Simulation summary

MgAs₂O₆ (P4₂/mnm) by HSE06 => V/N 9.3 Å³/atom
Be13C5N2 (I-4m2) by r2SCAN => V/N 6.8 Å³/atom
Ti₂LiN₃ (Cmcm) by HSE06 => V/N 11.0 Å³/atom
AgAcBaTe₃ (Pnma) by r2SCAN+rVV10 => V/N 35.9 Å³/atom
CoNiSn3 (P-3m1) by r2SCAN => V/N 18.5 Å³/atom
Fe8AuB8 (Immm) by r2SCAN => V/N 8.7 Å³/atom
Co₂SeO₃F₂ (Pnma) by r2SCAN+U => V/N 12.2 Å³/atom; vs measured: volume 12.16 Å³/atom (293 K, diffraction)
TaP (P63/mmc) by r2SCAN => V/N 15.7 Å³/atom
Al₂Zn₂Se₅ (P2₁) by r2SCAN => V/N 24.0 Å³/atom
BiPb₂TlLi₈O₁₂ (P2) by r2SCAN => V/N 10.7 Å³/atom
GaCuPd₂ (P4/mmm) by r2SCAN => V/N 13.8 Å³/atom
Cd₃Na₁₄Sb₄O₂₀ (P1) by r2SCAN => V/N 12.3 Å³/atom